Computed values

Calculations on Cd2SeS [P3m1] with r2SCAN+rVV10 yield a calculated smallest direct band-gap energy E_g,dir of 1.19 eV. With r2SCAN+rVV10, we obtain for Bi4Y5Se(001) surface [I4/m] a surface energy γ of 0.64 J/m². With r²SCAN, we obtain for Ca6Al2O [C2/m] a ratio of the two largest principal plasma energies (smaller/larger) of 0.42, a solar absorptance of a flat surface of 50 %, a daylight transmittance at a film thickness of 10 nm of 32 %, a −Re(ε)/Im(ε) at a wavelength of 633 nm of 0.19, an optical reflectivity at a wavelength of 633 nm of 57 % and a polarization-dependent reflectance difference (633 nm) of 4 points. Calculations on ThAsSe [P4/nmm] with GGA-PBEsol yield a formation energy per atom of -1.46 eV per atom. With r²SCAN, we obtain for Al9FeMg3Si5 [P-62m] a line resistivity at 8 nm linewidth and 300 K (square cross-section, r2SCAN with any spin-orbit coupling correction) of 78.8 μΩ cm, an electron Drude lifetime τ_D at room temperature from r2SCAN, with spin–orbit correction if any of 10.5 fs, a r2SCAN Ziman electron-phonon resistivity at 77 K, SOC-corrected where applicable of 6.26 μΩ cm, a r2SCAN plasma energy including any spin-orbit correction of 3.06 eV, a temperature coefficient of resistivity (TCR) due to electron-phonon scattering at room temperature of 0.386 % per K and a resistivity anisotropy ρ_max/ρ_min (r2SCAN, with any spin-orbit correction) of 1.18. Calculations on Sr2K3SbO6 [C2/m] with DD-r2SCANH with spin-orbit coupling yield a calculated VBM–CBM gap of 5.66 eV. With r²SCAN, we obtain for Pr2BiO2 [I4/mmm] an atomic volume of 23.1 Å3/atom. Calculations on CaO3 [Aea2] with Boltzmann equation in r2SCAN yield a proportion of κ_L due to wave-like phonon tunnelling at room temperature (Boltzmann equation, r2SCAN) of 13.38 %, a lattice thermal conductivity anisotropy ratio κ_max/κ_min at room temperature (BTE, r2SCAN) of 1.14, a κ_lat along the lowest-conductivity axis (T = 300 K, r²SCAN) of 2.76 W/m·K, a mean relative phonon linewidth at room temperature (BTE, r2SCAN) of 5.71 % and an isotropic average of the lattice thermal conductivity tensor at room temperature (Boltzmann transport, r2SCAN meta-GGA) of 3.00 W/m·K. With r²SCAN, we obtain for Nb2CS MAX phase [P63/mmc] a compression modulus of 197 GPa. Calculations on ZnSiAsP [I212121] (start: r²SCAN) with GW (G0W0@r2SCAN) yield a calculated VBM–CBM gap of 1.96 eV. With r2SCAN+rVV10, we obtain for CoLiSbO4 [Imma] a ¹²¹Sb Mössbauer quadrupole coupling of 7.08 mm/s. With r²SCAN, we obtain for olivine-type Ca2SiSe4(211) surface a surface energy γ of 0.53 J/m². Calculations on ScS2 [C2/m] with r²SCAN yield a largest principal value of the r2SCAN BTE lattice thermal conductivity tensor at room temperature of 10.03 W/m·K. With r2SCAN+rVV10, we obtain for HfSiTe(001) surface [P4/nmm] a surface energy γ of 0.23 J/m². With Boltzmann transport with scattering in proportion to the density of states (r2SCAN's bands fitted to HSE06's, with spin-orbit coupling), we obtain for AlS [P63/mmc] (temperature: 600, bands: hse06, doping: 19) a S (n_e = 10¹⁹ cm⁻³, T = 600 K, τ⁻¹ ∝ DOS) of -347 μV/K and a Seebeck coefficient at 600 K and a hole concentration of 10¹⁹ cm⁻³ (scattering rate proportional to the DOS) of 424 μV/K. With r²SCAN, we obtain for RuMgO4 [P21/c] an atomic volume of 10.7 Å3/atom. Measurements on ZrO2 (monoclinic, P21/c) find a mean surface energy of 2.9 J/m² (surface enthalpy, hydrated surface, averaged over facets, calorimetry on nanoparticles). With r2SCAN+rVV10, we obtain for the (110) surface of monoclinic ZrO2 [P21/c] a surface energy γ of 1.71 J/m². Calculations on IrEuSi3 [I4mm] with r²SCAN yield a max. atomic moment of 6.66 μ_B, a saturation magnetization of 0.00 T, a spin polarization ratio at the Fermi energy (absolute value) of 0.00 % and an energetic preference for ferromagnetism over the lowest-lying alternative ordering of -9 meV per magnetic atom. With r2SCAN+rVV10, we obtain for YNaS2 [R-3m] a modulus of elasticity in shear of 35 GPa and a Young's modulus (Y) of 86 GPa. With r2SCAN, for the best-conducting or the mean polarisation, we obtain for Hf2AcN3 [Immm] (remark: above a zero of ε1 at 1.71 eV that is too damped to count) an energy of the lowest-lying plasmon mode for the most conducting or the mean polarization of 13.51 eV. Calculations on Sm3AuO6 [P-1] with r2SCANh (remark: 4f levels left out) yield a calculated smallest direct band-gap energy E_g,dir of 3.19 eV and a calculated band-gap energy (incl. SOC) of 3.15 eV. With r²SCAN, we obtain for Mn3C [Pnma] a ratio of the two largest principal plasma energies (smaller/larger) of 0.96, a solar absorptance of a flat surface of 44 %, a daylight transmittance at a film thickness of 200 nm of 0.00 %, a −Re(ε)/Im(ε) at a wavelength of 555 nm of 0.00, an optical reflectivity at a wavelength of 555 nm of 53 % and a polarization-dependent reflectance difference (555 nm) of 7 points. Calculations on W2VC2 [R-3m] with Ziman's formula (on r2SCAN's electron-phonon coupling, with PBEsol's spin-orbit correction) yield a d ln ρ_e-ph/dT at room temperature (r2SCAN, SOC-corrected where applicable) of 0.391 % per K. With r2SCAN, with independent particles, we obtain for C15 Zn2Mg [Fd-3m] a film extinction coefficient at 193 nm of 1.79, a film refractive index at 193 nm of 0.24 and a thickness for OD 3 at 193 nm of 68 nm. Experiment gives SrNb2O6 (P21/c) a band gap of 4.18 eV (powder, UV-vis diffuse reflectance absorption edge). With r²SCAN, we obtain for SrNb2O6 [C2221] a calculated VBM–CBM gap of 3.43 eV. Calculations on InCu2Te3 [Cc] with HSE06 yield a calculated VBM–CBM gap of 0.00 eV. In experiments on V (Im-3m), the work function is 4.3 eV. Calculations on body-centered cubic V(321) surface with r²SCAN yield an electron work function of 4.21 eV. Calculations on Bi2FeO6 [P312] with r2SCAN+U, with independent particles yield a film extinction coefficient at 365 nm of 1.07 and a film refractive index at 365 nm of 2.48. With r²SCAN, we obtain for Rb2Sn3O7 [Pnma] a net magnetic moment μ of 0.00 μ_B/atom. With r2SCAN+rVV10, we obtain for MoIn6O12(0001) surface [R-3] an ionization potential (IP) of 7.15 eV. With r2SCAN, with independent particles, we obtain for Hf2Te [P63/mmc] a film extinction coefficient at 365 nm of 2.72 and a film refractive index at 365 nm of 3.15. With linear response in r2SCAN, we obtain for Pt8LaAs2 [C2/m] an electron-phonon coupling constant λ (r2SCAN) of 0.38.